DFT results

Q: What does rSCAN give for Ga2CS (space group P3m1, trigonal) (under biaxial strain of +3.6% in the (10-10) plane)?
A: The mean atomic volume is 17.0 A^3/atom.

Task: estimate the PBEsol result for InGaO3 (space group I4/mcm) (at 7.5 GPa).
Answer: cell length a 5.325 Å, unit-cell edge length c 7.314 Å, density 7.449 g/cc, ⟨d_NN⟩ 1.969 Å, minimum first-shell distance around In 2.219 Å and distance from In to its farthest first-shell neighbor 2.219 Å

Q: What does LDA give for Sc3Ga2N5 (space group I4/mmm, tetragonal) (at the lattice parameters of Sc3In2N5)?
A: The theoretical E_g is 0.33 eV.

Q: What does LDA give for Mo2SeTe3 (space group P3m1, trigonal) (+2.4% biaxial strain in (0001), no Poisson relaxation)?
A: The theoretical minimum direct energy gap is 0.641 eV.

Task: estimate the rev-vdW-DF2 result for AlB3N3P (space group Imm2, orthorhombic) (at 3 GPa).
Answer: direction-averaged hole mass m_h (harmonic mean) 0.547 m_0

Task: estimate the SevenNet-l3i5 (machine-learned potential) result for AlNbO4 (space group P-4m2).
Answer: lowest q = 0 optical phonon frequency ν_opt (minus sign if imaginary) -62.09 cm^-1

Q: What does SevenNet-l3i5 (machine-learned potential) give for BaCu2As2 (space group I4/mmm, tetragonal)?
A: The mean atomic volume is 21.0 A^3/atom.

Q: What does PBEsol give for Ba4Zr3SnO12 (space group P4/mmm)?
A: The effective mass of electrons is 0.59 m_0.

Task: estimate the PET-OMat-S (machine-learned potential) result for MoAg (space group P4/mmm, tetragonal) (under biaxial strain of -1.2% in the (001) plane).
Answer: mean atomic volume 16.2 A^3/atom

Q: What does PBEsol give for GaBO2Se (space group Ima2, orthorhombic)?
A: The effective mass of electrons is 0.36 m_0.

Q: What does PBEsol give for Pb2AsVO6 (space group P4/mmm, tetragonal)?
A: The density is 8.938 g/cc, the ⟨d_NN⟩ is 2.100 Å, the cell length a is 3.866 Å, the unit-cell edge length c is 7.910 Å and the avg. NN distance at the As site (6 neighbors) is 1.945 Å.

Q: What does PBEsol give for SnSe2 (space group I4/m, tetragonal)?
A: The mean atomic volume is 30.8 A^3/atom.
Experimentally, SnSe2 (P-3m1) has a volume of 25.64 Å³/atom (diffraction).

Task: estimate the r2SCAN result for HfTiCSi (space group R3m, rhombohedral).
Answer: cell length a 3.183 Å, unit-cell edge length c 19.58 Å, density 7.729 g/cc, ⟨d_NN⟩ 2.316 Å, minimum first-shell distance around Ti 2.163 Å and distance from Ti to its farthest first-shell neighbor 2.163 Å

Task: estimate the PET-OMAD-S (machine-learned potential) result for Rh3AgB4 (space group Pmm2, orthorhombic) (remark: doubtful: it relaxed to a cell whose proportions differ from the given one's by over 8%).
Answer: formation energy per atom -0.09 eV atom⁻¹

Task: estimate the MACE-MPA-0 (machine-learned potential) result for HfNb2TiO8 (space group Cmm2, orthorhombic).
Answer: compression modulus 195 GPa

Task: estimate the Stillinger-Weber (force field) result for Hg3Zn3STe5 (space group P3m1, trigonal) (remark: without LO-TO splitting).
Answer: highest optical phonon frequency at Γ 374 cm^-1

Q: What does CHGNet 0.3.0+D3(BJ) (machine-learned potential) give for HfTiS4 (space group P2/m, monoclinic)?
A: The mean atomic volume is 19.9 A^3/atom.

Task: estimate the PBE result for AuLi7O4 (space group R-3m).
Answer: cell length a 6.052 Å, unit-cell edge length c 14.59 Å, density 3.332 g/cc, ⟨d_NN⟩ 1.830 Å, minimum first-shell distance around Au 2.039 Å and distance from Au to its farthest first-shell neighbor 2.039 Å

Task: estimate the PBE result for Cu2InScO4 (space group P-3m1).
Answer: mean atomic volume 13.7 A^3/atom

Task: estimate the PBE result for Cu3Cl2Br (space group I4/mmm, tetragonal).
Answer: lowest q = 0 optical phonon frequency ν_opt (minus sign if imaginary) -54.82 cm^-1

Q: What does SevenNet-0 (machine-learned potential) give for NaLaRu2O6 (space group I-42m, tetragonal) (under biaxial strain of +0.8% in the (001) plane)?
A: The mean atomic volume is 12.1 A^3/atom.

Q: What does PBEsol give for KLaSn2O6 (space group P4/mmm, tetragonal) (under biaxial strain of +0.8% in the (001) plane)?
A: The energy difference ΔE with respect to the unstrained lattice is 1.522 meV per atom and the mean biaxial stress (tension positive) is 2.457 GPa.

Q: What does PBE+D4 give for B2NSb (space group Amm2) (remark: doubtful)?
A: The density of states within about 0.4 eV of the Fermi energy is 0.272 states/eV per atom.

Q: What does PBEsol give for Ba3HfTi2O9 (space group P-3m1, trigonal)?
A: The theoretical E_g is 2.17 eV.